According to PBEsol, Bi substituting for Sn in Si2GeSn (space group P3m1) (25% Bi) has a lattice parameter along the a axis of 4.082 Å, a unit cell dimension c of 6.766 Å, a ⟨d⟩ from the doped site to its 4 NNs of 2.690 Å and a relative change in volume per atom of 1.737 %.
At the PBE level, a sheet of GeSe shows a lattice parameter along the a axis of 3.969 Å, a cell parameter along the b axis of 4.281 Å, an average nearest-neighbor distance of 2.542 Å, a height difference Δz between the highest and lowest atoms of 2.605 Å and an average distance d_avg from Ge to the 3 nearest atoms of 2.621 Å.
At the PBEsol level, copper at the cadmium position (Cu_Cd) in Cd1 S4 Sc2 (space group #141) (1 out of 4) shows a lattice parameter along the a axis of 7.450 Å, a unit cell dimension c of 10.63 Å, a ⟨d⟩ from the doped site to its 4 NNs of 2.318 Å and a relative change in volume per atom of -2.900 %.
At the PBEsol level, iodine at the selenium position (I_Se) (site 2 of 2) in ordered ZnS0.5Se0.5 (space group #156) (1 out of 8) shows a lattice parameter along the a axis of 3.921 Å, a unit cell dimension c of 12.88 Å, a ⟨d⟩ from the doped site to its 4 NNs of 2.767 Å and a relative change in volume per atom of 2.986 %.
At the r²SCAN level, Ga2 Te5 (space group #87) shows a lattice parameter along the a axis of 8.152 Å and a unit cell dimension c of 6.917 Å. In experiments on it, a = 7.913, c = 6.848 Å (tetragonal).
According to r²SCAN, nitrogen at the oxygen position (N_O) (site 2 of 4) in ordered Hf0.5Zr0.5O2 (space group #7) (6.25% N doping) has a lattice parameter along the a axis of 5.129 Å, a cell parameter along the b axis of 5.219 Å, a unit cell dimension c of 5.299 Å, a ⟨d⟩ from the doped site to its 4 NNs of 2.242 Å and a relative change in volume per atom of 0.639 %.
At the PBEsol level, ordered PbSn2S1.5Se1.5 (space group #6) shows a lattice parameter along the a axis of 7.214 Å, a cell parameter along the b axis of 4.168 Å and a unit cell dimension c of 10.21 Å.
According to PBEsol, cadmium at the indium position (Cd_In) (site 2 of 3) in Al2 Ga1 In3 Sb6 (space group #8) (16.7% Cd doping) has a lattice parameter along the a axis of 14.95 Å, a cell parameter along the b axis of 4.436 Å, a unit cell dimension c of 12.68 Å, a ⟨d⟩ from the doped site to its 4 NNs of 2.759 Å and a relative change in volume per atom of -0.676 %.
At the PBE level, bismuth at the silicon position (Bi_Si) (site 2 of 4) in ordered Ge0.2Si0.8C (space group #156) (1 out of 16) shows a lattice parameter along the a axis of 3.162 Å, a unit cell dimension c of 12.94 Å, a ⟨d⟩ from the doped site to its 4 NNs of 2.187 Å and a relative change in volume per atom of 3.393 %.
According to PBE, a (11-20) slab of As3 Ga1 In2 (t_film ≈ 11 Å, surface ∥ parent {110}_cubic) has a lattice parameter along the a axis of 7.399 Å, a cell parameter along the b axis of 10.48 Å, an average nearest-neighbor distance of 2.567 Å and a height difference Δz between the highest and lowest atoms of 9.283 Å.
At the PBEsol level, aluminum at the silicon position (Al_Si) (site 1 of 3) in C1 Ge4 Si3 (space group #160) (1 out of 12) shows a lattice parameter along the a axis of 3.739 Å, a unit cell dimension c of 37.64 Å, a ⟨d⟩ from the doped site to its 4 NNs of 2.364 Å and a relative change in volume per atom of 0.042 %.
According to r²SCAN, O5 Sn1 W1 (space group #6) has a lattice parameter along the a axis of 6.339 Å, a cell parameter along the b axis of 3.768 Å and a unit cell dimension c of 7.507 Å.
According to r²SCAN, germanium at the phosphorus position (Ge_P) (site 2 of 2) in Cd1 P2 (space group #33) (1 out of 16) has a lattice parameter along the a axis of 9.989 Å, a cell parameter along the b axis of 5.442 Å, a unit cell dimension c of 5.230 Å, a ⟨d⟩ from the doped site to its 2 NNs of 2.307 Å and a relative change in volume per atom of 1.312 %.
According to PBE+D3(BJ), 1T-TiSe2 (space group P-3m1) has a lattice parameter along the a axis of 3.482 Å and a unit cell dimension c of 5.867 Å. Experiment gives TiSe2 (P-3m1) a = 3.54, c = 5.99 Å (CdI2 type (C6)).
At the PBE level, CsCl-type VFe shows a lattice parameter along the a axis of 2.879 Å, a D_calc of 7.432 g cm⁻³, an average nearest-neighbor distance of 2.493 Å and a minimum distance between any two atoms of 2.493 Å. Experimentally, it has a = 2.91 Å (295 K, experimental value quoted from the Pearson database).
According to PBEsol, TaNbC2 (space group R-3m) has a lattice parameter along the a axis of 3.144 Å and a unit cell dimension c of 15.41 Å.
According to r²SCAN, tin at the silicon position (Sn_Si) (next to 4 Co, 2 Ni and 2 Si) in Co1 Ni1 Si2 (space group #26) (1 out of 16) has a lattice parameter along the a axis of 3.165 Å, a cell parameter along the b axis of 5.802 Å, a unit cell dimension c of 5.212 Å, a ⟨d⟩ from the doped site to its 8 NNs of 2.556 Å and a relative change in volume per atom of 2.400 %.
At the PBE+D3(BJ) level, ordered W0.5Mo0.5S1.75Se0.25 (space group #6) shows a lattice parameter along the a axis of 5.490 Å, a cell parameter along the b axis of 3.170 Å and a unit cell dimension c of 12.28 Å.
According to PBE, tistarite (Ti2O3) has a lattice parameter along the a axis of 5.101 Å, a unit cell dimension c of 14.01 Å, a D_calc of 4.538 g cm⁻³, an average nearest-neighbor distance of 2.021 Å and an average distance d_avg from Ti to the 6 nearest atoms of 2.049 Å. When it is measured, a = 5.172, c = 13.68 Å and the density is 4.56 g/cm³.
According to r2SCAN+D3(BJ), As substituting for S (site 4 of 6) in PdTiMoS6 (space group Cm) (1 in 18) has a lattice parameter along the a axis of 11.57 Å, a cell parameter along the b axis of 3.162 Å, a unit cell dimension c of 9.917 Å, a ⟨d⟩ from the doped site to its 3 NNs of 2.558 Å and a relative change in volume per atom of 1.032 %.
According to LDA, Ge substituting for P (next to 4 Nb and 2 Ta) in TaNbP2 (space group Imm2) (under +0.5% of biaxial strain in the (010) plane ({100} on the underlying tetragonal axes), 1 in 18) has a lattice parameter along the a axis of 3.299 Å, a cell parameter along the b axis of 3.311 Å, a unit cell dimension c of 11.30 Å, a ⟨d⟩ from the doped site to its 6 NNs of 2.561 Å and a relative change in volume per atom of 0.480 %.
According to r²SCAN, mercury at the sodium position (Hg_Na) (site 3 of 3) in Bi1 Na3 O4 (space group #13) (1 out of 12) has a lattice parameter along the a axis of 5.874 Å, a cell parameter along the b axis of 6.692 Å, a unit cell dimension c of 5.742 Å, a ⟨d⟩ from the doped site to its 6 NNs of 2.435 Å and a relative change in volume per atom of 2.661 %.
At the PBEsol level, titanium at the molybdenum position (Ti_Mo) in C1 Mo2 N1 Ta2 (space group #119) (1 out of 10) shows a lattice parameter along the a axis of 4.333 Å, a unit cell dimension c of 8.053 Å, a ⟨d⟩ from the doped site to its 3 NNs of 2.113 Å and a relative change in volume per atom of 0.338 %.
According to PBEsol, Fe1 Sc1 Ta1 (space group #69) has a lattice parameter along the a axis of 5.417 Å, a cell parameter along the b axis of 8.214 Å, a unit cell dimension c of 8.872 Å, a D_calc of 9.481 g cm⁻³, an average nearest-neighbor distance of 2.585 Å and a minimum distance between any two atoms of 2.545 Å.